Calculated properties

## Cs3SbF6 in R3, rhombohedral
DFT-HSE06 results
ρ: 4.341 g cm⁻³
average nearest-neighbor distance: 2.405 Å
lattice parameter along the a axis: 7.152 Å
c: 16.44 Å
average distance from the Cs site to its 6 nearest neighbors: 3.025 Å

## antifluorite Rb2O in Fm-3m, cubic
DFT-r2SCAN results
ρ: 4.040 g cm⁻³
average nearest-neighbor distance: 2.922 Å
lattice parameter along the a axis: 6.749 Å
average distance from the Rb site to its 4 nearest neighbors: 2.922 Å
lab value: density 4 g/cm³ (cubic, 298 K), a = 6.74 Å (fluorite, X-ray diffraction)

## ordered In0.5Al0.5S in C2/c, monoclinic
DFT-PBEsol results
ρ: 3.681 g cm⁻³
average nearest-neighbor distance: 2.431 Å
lattice parameter along the a axis: 9.809 Å
unit-cell parameter b: 8.041 Å
c: 5.885 Å
lattice angle β of the conventional cell: 126.8 °

## InGa3BAs5 in R3m
DFT-r2SCAN results
ρ: 5.335 g cm⁻³
average nearest-neighbor distance: 2.365 Å
lattice parameter along the a axis: 3.955 Å
c: 48.89 Å
d_avg (As site to first-shell neighbours): 2.433 Å

## ZnIr2Ge in Fm-3m, cubic
DFT-r2SCAN results
remark: doubtful
ρ: 15.68 g cm⁻³

## Hf4S6SeTe in P3m1
r2SCAN+rVV10 results
ρ: 6.526 g cm⁻³
average nearest-neighbor distance: 2.576 Å
lattice parameter along the a axis: 3.675 Å
c: 24.21 Å
average distance from the Hf site to its 6 nearest neighbors: 2.597 Å

## Ba2NiGe2O7 in P-421m
DFT-r2SCAN results
ρ: 5.016 g cm⁻³
average nearest-neighbor distance: 1.921 Å
lattice parameter along the a axis: 8.429 Å
c: 5.505 Å
average distance from the Ni site to its 4 nearest neighbors: 1.945 Å

## Pb2Sn2CdS5 in R3m
DFT-PBEsol results
ρ: 6.486 g cm⁻³
average nearest-neighbor distance: 2.844 Å
lattice parameter along the a axis: 4.067 Å
c: 49.58 Å
average distance from the Cd site to its 6 nearest neighbors: 2.752 Å

## Pb3Se4 in C2/m, monoclinic
DFT-r2SCAN results
ρ: 7.303 g cm⁻³
average nearest-neighbor distance: 2.907 Å
lattice parameter along the a axis: 15.53 Å
unit-cell parameter b: 4.191 Å
c: 7.243 Å
lattice angle β of the conventional cell: 115.2 °

## CdNi5 in P-62m, hexagonal
DFT-PBEsol results
ρ: 9.488 g cm⁻³
average nearest-neighbor distance: 2.472 Å
lattice parameter along the a axis: 4.478 Å
c: 4.090 Å
average distance from the Cd site to its 12 nearest neighbors: 2.621 Å

## TaVGe in P-62m, hexagonal
DFT-PBEsol results
ρ: 11.23 g cm⁻³
average nearest-neighbor distance: 2.537 Å
lattice parameter along the a axis: 6.752 Å
c: 3.421 Å
average distance from the V site to its 4 nearest neighbors: 2.492 Å

## Pd2Ge3 in P63/mmc, hexagonal
DFT-PBEsol results
ρ: 8.257 g cm⁻³
average nearest-neighbor distance: 2.541 Å
lattice parameter along the a axis: 4.003 Å
average distance from the Pd site to its 8 nearest neighbors: 2.600 Å

## elpasolite Cs2ScAgBr6
DFT-HSE06 results
ρ: 4.371 g cm⁻³
average nearest-neighbor distance: 2.933 Å
lattice parameter along the a axis: 11.09 Å
d_avg (Br site to first-shell neighbours): 2.657 Å

## PbSi5 in Fmm2, orthorhombic
DFT-r2SCAN results
ρ: 3.989 g cm⁻³
average nearest-neighbor distance: 2.406 Å
lattice parameter along the a axis: 3.978 Å
unit-cell parameter b: 9.622 Å
c: 30.25 Å
average distance from the Pb site to its 4 nearest neighbors: 2.651 Å

## SnO2 in Pnma, orthorhombic
DFT-r2SCAN results
ρ: 7.144 g cm⁻³
average nearest-neighbor distance: 2.098 Å
lattice parameter along the a axis: 7.807 Å
unit-cell parameter b: 3.338 Å
c: 5.376 Å
average distance from the Sn site to its 7 nearest neighbors: 2.146 Å
lab value: SnO2 (cassiterite, P42/mnm): density 6.99 g/cm³ (pure material)

## NbCo4Ge5 in P4/mmm, tetragonal
DFT-PBEsol results
ρ: 8.971 g cm⁻³
average nearest-neighbor distance: 2.518 Å
lattice parameter along the a axis: 2.909 Å
c: 15.13 Å
d_avg (Ge site to first-shell neighbours): 2.499 Å

## MgP2O6 in P-31m, trigonal
DFT-HSE06 results
ρ: 3.915 g cm⁻³
average nearest-neighbor distance: 1.736 Å
lattice parameter along the a axis: 4.452 Å
c: 4.503 Å
average distance from the P site to its 6 nearest neighbors: 1.689 Å
lab value: MgP2O6 (amorphous): density 2.43 g/cm³ (melt-quenched glass)

## Pb2CaNSb in P4/mmm
DFT-r2SCAN results
ρ: 7.901 g cm⁻³
average nearest-neighbor distance: 2.673 Å
lattice parameter along the a axis: 5.098 Å
c: 4.773 Å
average distance from the Sb site to its 12 nearest neighbors: 3.530 Å

## ZrRuCoGe in P4/nmm, tetragonal
DFT-r2SCAN results
ρ: 9.357 g cm⁻³
average nearest-neighbor distance: 2.625 Å

## Ba3SrFe2O6 in C2
DFT-r2SCAN results
ρ: 5.916 g cm⁻³
average nearest-neighbor distance: 2.172 Å
lattice parameter along the a axis: 5.539 Å
unit-cell parameter b: 12.96 Å
c: 5.535 Å
lattice angle β of the conventional cell: 92.42 °

## LaNiSi in I41md, tetragonal
DFT-PBEsol results
ρ: 6.334 g cm⁻³
average nearest-neighbor distance: 2.569 Å
lattice parameter along the a axis: 4.142 Å
c: 13.80 Å
average distance from the La site to its 12 nearest neighbors: 3.130 Å
lab value: a = 4.18, c = 14.078 Å (powder XRD)

## TiIrCu4 in F-43m, -1.2% biaxial strain in the (001) plane
DFT-r2SCAN results
ρ: 11.14 g cm⁻³
average nearest-neighbor distance: 2.469 Å
shortest bond length from Cu to its first coordination sphere: 2.332 Å
maximum first-shell bond length around copper: 2.364 Å
relative change in the (001) interplanar spacing: 1.074 %

## MoPdS4 in P21/c, monoclinic
DFT-r2SCAN results
ρ: 5.464 g cm⁻³
average nearest-neighbor distance: 2.322 Å
lattice parameter along the a axis: 5.774 Å
unit-cell parameter b: 5.878 Å
c: 5.921 Å
lattice angle β of the conventional cell: 91.04 °

## Ni2Pt7 in Fmmm, orthorhombic
DFT-PBEsol results
ρ: 19.38 g cm⁻³
average nearest-neighbor distance: 2.640 Å
lattice parameter along the a axis: 3.852 Å
unit-cell parameter b: 11.42 Å
c: 11.56 Å
average distance from the Ni site to its 12 nearest neighbors: 2.677 Å

## C5H5Cl3GaN in P21/c, monoclinic
rVV10 results
ρ: 1.946 g cm⁻³
average nearest-neighbor distance: 1.388 Å
lattice parameter along the a axis: 6.324 Å
unit-cell parameter b: 15.82 Å
c: 9.695 Å
lattice angle β of the conventional cell: 116.1 °
lab value: a = 6.343, b = 15.94 Å (single crystal, 123 K, single-crystal X-ray diffraction, on the paper's own axes)

## Li2RuO3 in C2/c, monoclinic, C2-ordered, unlike-pair fraction 56%
DFT-r2SCAN results
ρ: 5.160 g cm⁻³
average nearest-neighbor distance: 2.011 Å
lattice parameter along the a axis: 5.147 Å
unit-cell parameter b: 8.630 Å
c: 5.085 Å
lattice angle β of the conventional cell: 111.8 °

## Cd3GeO4 in P1, triclinic
DFT-r2SCAN results
ρ: 5.932 g cm⁻³
average nearest-neighbor distance: 1.931 Å
lattice parameter along the a axis: 5.201 Å
c: 5.774 Å

## CdZn5Te6 in P3m1, trigonal
DFT-r2SCAN results
ρ: 5.631 g cm⁻³
average nearest-neighbor distance: 2.658 Å
lattice parameter along the a axis: 4.369 Å
c: 21.50 Å
average distance from the Zn site to its 4 nearest neighbors: 2.660 Å

## Pb2HgS2Te in I-4m2, tetragonal
DFT-PBEsol results
ρ: 6.521 g cm⁻³
average nearest-neighbor distance: 2.745 Å
lattice parameter along the a axis: 4.466 Å
c: 20.60 Å
average distance from the Pb site to its 4 nearest neighbors: 2.951 Å

## NaAuTe2 in C2/m, monoclinic
DFT-PBEsol results
ρ: 6.311 g cm⁻³
average nearest-neighbor distance: 2.815 Å
lattice parameter along the a axis: 10.29 Å
unit-cell parameter b: 4.088 Å
c: 6.822 Å
lattice angle β of the conventional cell: 119.4 °

## CaMg5GaSn in C2/c, monoclinic
DFT-r2SCAN results
ρ: 2.983 g cm⁻³
average nearest-neighbor distance: 2.858 Å
lattice parameter along the a axis: 9.516 Å
unit-cell parameter b: 10.50 Å
c: 8.831 Å
lattice angle β of the conventional cell: 117.9 °

## PdTe2O6F2 in P-3, trigonal
r2SCAN+rVV10 results
ρ: 5.420 g cm⁻³
lattice parameter along the a axis: 5.562 Å
c: 5.668 Å